We ran PBE on cubic ReSTe (space group F$\bar{4}$3m) and found that its volume is 22 Å³ per atom. Measurements on it find a volume of 21.11 Å³/atom (296 K, diffraction).
We ran GFN1-xTB (tight binding) on indium nitride (biaxially strained by -1.5% in the (10$\bar{1}$0) plane) and found that its volume is 17 Å³ per atom. Experiment gives unstrained InN (P63mc) a volume of 15.39 Å³/atom (diffraction).
We ran PBEsol on monoclinic SnSiO$_{4}$ (space group C2) (under 2 GPa) and found that its volume is 16 Å³ per atom.
We ran SevenNet-0 (machine-learned potential) on orthorhombic Sc$_{2}$In$_{2}$AlN$_{5}$ (space group Imm2) and found that its volume is 12 Å³ per atom.
We ran PET-MAD-S 1.6 (machine-learned potential) on monoclinic In$_{6}$P$_{5}$As (space group Cm) (uniaxial [001] strain of +2%) and found that its volume is 26 Å³ per atom.
When orthorhombic Ga$_{2}$AlB$_{3}$N$_{6}$ (space group Amm2) (under 6 GPa) is calculated with PET-MAD-S 1.6+D3(BJ) (machine-learned potential), the volume is 10 Å³ per atom.
When orthorhombic CuLi$_{2}$F$_{3}$ (space group Immm) (under 4.5 GPa) is calculated with PET-OMAD-S+D3(BJ) (machine-learned potential), the volume is 8 Å³ per atom.
We ran CHGNet 0.3.0 (machine-learned potential) on Ni4In7Sb (space group R3m) and found that its volume is 20 Å³ per atom.